In experiments on SnHgAg2Se4 (Pmn21), the volume is 27.13 Å³/atom (diffraction). With r²SCAN+rVV10, we obtain for wurtzite-stannite SnHgAg$_{2}$Se$_{4}$ a V/N of 27.7 A^3/atom.

Calculations on ZnTi$_{4}$N$_{3}$ (zinc titanium nitride) (space group P6$_{3}$/mmc, #194) with r2SCAN yield an rms Fermi velocity of 2.82 10⁵ m/s, a plasma energy along the a direction of 3.34 eV, an ω$_{p}$,b of 3.34 eV and a plasma frequency along the c axis of 2.73 eV.

Calculations on Na3Ti8O16 (space group Pm) with r2SCAN (remark: the magnetic order is undecided) yield a magnetization M of 0.11 μB per atom.

With ensemble Monte Carlo (on r²SCAN's valleys corrected by HSE06, with an input set by hand), we obtain for defect chalcopyrite Ga$_{2}$HgTe$_{4}$ (space group I$\bar{4}$, #82) (bands: hse06, direction: fastest, kelvin: 300, field: 20, length: 50, height: 0.17) (remark: with an input chosen by hand) a Monte Carlo electron mobility along the field of 650 cm2/V·s.

Calculations on RbCaSb (rubidium calcium antimonide) (space group P4/nmm, #129) with r2SCAN yield a ΔH$_{f}$ of -1.00 eV per atom.

With DD-RSH-CAM with spin-orbit coupling, we obtain for Mg2GeO4 (space group C2/m) a computed E$_{g}$^dir − E$_{g}$ (DD-RSH-CAM) of 0.28 eV.

Calculations on CaV4O6 (space group C2/c) with r²SCAN+U yield a density of 4.94 g/cm^3 and a decomposition energy ΔE$_{d}$ (compound minus competing phases) of 18 meV per atom.

Calculations on Ti$_{2}$Ta$_{2}$C$_{3}$ (titanium tantalum carbide) (space group R$\bar{3}$m, #166) with r2SCAN yield a V/N of 11.8 A^3/atom.

With r²SCAN+U, we obtain for TlMoF$_{4}$ (thallium molybdenum fluoride) (space group C2/c, #15) a computed band-gap energy of 3.69 eV.

Calculations on HfMn$_{6}$Ge$_{6}$ (hafnium manganese germanide) (space group P6/mmm, #191) with r2SCAN yield a bulk modulus B$_{0}$ of 147 GPa.

With r2SCAN, we obtain for the Ba-Pt-Al compound Ba$_{2}$PtAl (space group R3m, #160) (remark: the magnetic order is undecided) a magnetization M of 0.17 μB per atom.

With Boltzmann equation in r²SCAN, with Hf's mass set to 54.9, we obtain for LiMnHfSe$_{4}$ (lithium manganese hafnium selenide) (space group Imma, #74) (temperature: 300, mass of: Hf, mass: 54.9) (remark: without scattering by spins) a directionally averaged κ$_{L}$ at 300 K from the r2SCAN phonon BTE with one element's mass altered of 2.13 W/(m K), a maximum directional κ$_{L}$ at 300 K from the r2SCAN phonon Boltzmann transport equation with one element's mass modified of 3.13 W/(m K), a κ$_{lat}$ along the lowest-conductivity axis (T = 300 K, BTE, r²SCAN, mass of one atomic species changed) of 1.45 W/(m K), a ratio of κ$_{ph}$ along the most conductive direction to that along the least conductive at 300 K with one element assigned a different mass (Boltzmann transport, r²SCAN meta-GGA) of 2.16, an isotopically pure average lattice thermal conductivity at 300 K (r2SCAN, BTE, one element's mass changed) of 2.15 W/(m K) and a BTE-calculated LTC along the a axis at 300 K using r2SCAN with one element assigned a different mass of 1.81 W/(m K).

Calculations on the Zr-Pt-Sn compound ZrPtSn (space group F$\bar{4}$3m, #216) with r2SCAN yield an a-axis lattice thermal conductivity at 300 K (r2SCAN, phonon BTE) of 16.51 W/(m K), a r2SCAN lattice thermal conductivity κ$_{L}$ in the b direction at 300 K from the phonon Boltzmann equation of 16.51 W/(m K), a κ$_{L}$ along c at 300 K (r2SCAN-BTE) of 16.51 W/(m K), a thermal-conductivity-weighted median phonon mean free path at 300 K from r2SCAN BTE calculations of 61.8 nm, a Tr(κ$_{L}$)/3 of the isotopically pure material at 300 K (BTE, r2SCAN functional) of 17.39 W/(m K) and a 4ph scattering rate Γ$_{4ph}$ normalised by the total rate for heat-carrying modes at 300 K (BTE with r2SCAN force constants) of 5.2 %.

Calculations on BiInTe (bismuth indium telluride) (space group P$\bar{3}$m1, #164) with r²SCAN+rVV10 yield a ΔH$_{f}$ of -0.27 eV per atom.

With Boltzmann equation in r²SCAN, we obtain for rhombohedral ULu$_{6}$O$_{12}$ a coherence fraction κ$_{C}$/(κ$_{P}$ + κ$_{C}$) at 300 K from r2SCAN BTE calculations of 8.65 %, a max-to-min anisotropy ratio of the phonon thermal conductivity at 300 K from r²SCAN BTE calculations of 1.37, a 300 K lattice thermal conductivity (LTC) in the lowest-κ direction from r2SCAN Boltzmann transport calculations of 4.58 W/(m K), a ⟨Γ/ω⟩ (phonon BTE, r2SCAN, 300 K) of 2.09 % and an average lattice thermal conductivity at 300 K (r2SCAN) of 5.1 W/(m K).

With r²SCAN+DMFT at 600 K with no U on the anions and a fixed double counting, paramagnetic, from the conductivity under 0.5 eV, we obtain for CuCr2O4 (space group I41/amd) (double counting: fixed, kelvin: 600, wavelength: 200) (remark: as a metal, which may be false) a plasma energy ħω_p from σ$_{1}$(ω) below 0.5 eV in dynamical mean-field theory of 1.97 eV.